We ran rev-vdW-DF2 on Sn3Ge7Si2 (space group Cm, No. 8) and found that its volume is 26.3 Å³/atom.
When Au2InAlSSe3 (space group P1, No. 1) is calculated with HSE06, the calculated band gap is 2.48 eV.
When MnFe (space group P-6m2, No. 187) (P-6m2 order with 64% unlike pairs) is calculated with PBEsol (remark: doubtful), the density of states within about 0.2 eV of the Fermi level is 1.076 states/eV per atom, the spin polarisation near the Fermi level is 16.47 % and the largest spin moment on one atom is 0.914 μB.
When SrInB2O6 (space group R-3, No. 148) is calculated with MACE-MPA-0 (machine-learned potential) (remark: without LO-TO splitting), the highest zone-center phonon is 1073 cm-1.
When YScN2 (space group C2/m, No. 12) (-4.5% uniaxial strain along [010], other dimensions held) is calculated with r²SCAN, the mean distance to the nearest neighbour is 2.273 Å, the shortest distance from Y to its first shell of neighbours is 2.298 Å and the longest distance from Y to its first shell of neighbours is 2.419 Å.
We ran PET-OMAD-S (machine-learned potential) on Cu2Sc4AsPSe4 (space group C222, No. 21) and found that its formation energy is -0.93 eV/atom.
When C16H22Br6F2N2Sn (space group P-1, No. 2) is calculated with HSE06+D3(BJ), the calculated band gap is 3.32 eV. In the lab, it shows an optical gap of 2.58 eV.
When YNi3Si2 (space group P6/mmm) is calculated with PET-OMat-S (machine-learned potential), the elastic constant C44 is 81.01 GPa, the Poisson's ratio (Hill average) is 0.287, the longitudinal speed of sound in a polycrystal is 6.264 km/s, the transverse speed of sound in a polycrystal is 3.426 km/s and the elastic Debye temperature is 472.9 K.
When AuGaOS (space group P21/c, No. 14) is calculated with M06-HF, the calculated smallest direct gap is 9.161 eV and the median energy of the optical transitions is 13.46 eV.
When Ba2TeSe2 (space group I4/mmm, No. 139) is calculated with PBE0, the calculated band gap is 2.59 eV.
When C12H4N2Te2 (space group P-1, No. 2) is calculated with rVV10, the lowest optical phonon at the zone centre (negative if imaginary) is 17.57 cm⁻¹.
We ran r²SCAN on Ga2Al4P3Sb3 (space group P-4m2, No. 115) (P-4m2 order with 44% unlike pairs) and found that its energy relative to the P-4m2 order with 22% unlike pairs is 0.727 meV/atom.